Q: What does r2SCAN meta-GGA give for ZrBaF6 [R-3, No. 148]?
A: The average volume per atom is 14.9 Å^3/atom.
Measurements on ZrBaF6 (Cmme) find a volume of 15.02 Å³/atom (293 K, diffraction).